PBEsol run on P2 Sb2 Zn4 Zr1 [#123] finished: mean atomic volume = 21.1 A^3/atom
PBE run on ZrSn2HfO8 [I-4] finished: mean atomic volume = 11.7 A^3/atom
PBE run on Al1 Ga5 N6 [#8], -2.4% uniaxial deformation along [010] finished: mean atomic volume = 11.4 A^3/atom
MACE-MPA-0 (machine-learned potential) run on Cr2 Te3 [#148] finished: mean atomic volume = 25.7 A^3/atom; vs experiment: Cr2 Te3 (P-31c): volume = 24.27 Å³/atom (diffraction)
PBE run on Al5 Ga2 In1 N8 [#111] finished: mean atomic volume = 11.5 A^3/atom
PBE run on Ca1 Cd1 Co4 O8 [#216], (001) plane strained biaxially by +1% finished: mean atomic volume = 10.9 A^3/atom
PET-OMat-S (machine-learned potential) run on NbN [P63mc] finished: mean atomic volume = 13.4 A^3/atom; vs experiment: NbN (Fm-3m): volume = 10.47 Å³/atom (diffraction)
SevenNet-l3i5 (machine-learned potential) run on Hg1 Mg1 Se1 Te1 [#25] finished: mean atomic volume = 32.3 A^3/atom
CHGNet 0.3.0 (machine-learned potential) run on AgCrSe2 [R3m], +1% biaxial strain in the (0001) plane finished: mean atomic volume = 21.6 A^3/atom; vs experiment: unstrained AgCrSe2 (R3m): volume = 20.74 Å³/atom (300 K, diffraction)
PBE+D4 run on Cd1 In1 Se1 Te1 [#123], +1.5% uniaxial deformation along [110] finished: mean atomic volume = 26.5 A^3/atom
GFN1-xTB (tight binding) run on AgI [F-43m], +3% biaxial strain in the (001) plane finished: mean atomic volume = 36.4 A^3/atom; vs experiment: unstrained AgI (F-43m): volume = 34.31 Å³/atom (diffraction)
MACE-MPA-0 (machine-learned potential) run on Br2 O5 Sr3 V2 [#139] (remark: doubtful: it relaxed to a cell whose proportions differ from the given one's by over 8%) finished: mean atomic volume = 19.4 A^3/atom
PET-MAD-S 1.6 (machine-learned potential) run on eta-AuSn4 [#68], (010) plane strained biaxially by +0.75% finished: mean atomic volume = 25.7 A^3/atom; vs experiment: unstrained AuSn4 (Aea2): volume = 24.84 Å³/atom (diffraction)
PBE+D3(BJ) run on beta-TeO3, at a pressure of 5 GPa finished: mean atomic volume = 11.7 A^3/atom; vs experiment: TeO3 (R-3c) at ambient pressure: volume = 11.27 Å³/atom (diffraction)
Stillinger-Weber (force field) run on Hg1 S2 Zn1 [#186] finished: mean atomic volume = 22.3 A^3/atom
PET-OMat-S (machine-learned potential) run on WSiC2 [P63mc] finished: mean atomic volume = 11.7 A^3/atom